Computed values

AgAlSeS (space group Cc) / r2SCANh / volume 23 Å³ per atom
rhombohedral Al1 P1 Se1 Zn1 (space group R3m, No. 160) / r2SCAN+rVV10 / volume 21 Å³ per atom
trigonal Ba2 Ni3 (space group P-3m1, No. 164) / r2SCAN+rVV10 / volume 27 Å³ per atom
rhombohedral As1 Ca2 (space group R-3m, No. 166) / optB86b-vdW / volume 35 Å³ per atom
Ti4Al3C6 (space group P63/mmc) / r²SCAN / volume 11 Å³ per atom
trigonal Al16 Ba1 Hf15 Ti16 (space group P-3m1, No. 164), ISPIN = 1 / r²SCAN / volume 18 Å³ per atom
vanadium dioxide(M1) (space group P21/c, No. 14) / r²SCAN / volume 10 Å³ per atom [measured: volume = 9.79 Å³/atom (diffraction)]
orthorhombic Al9 Ho2 Pd3 (space group Cmcm, No. 63) / r²SCAN / volume 17 Å³ per atom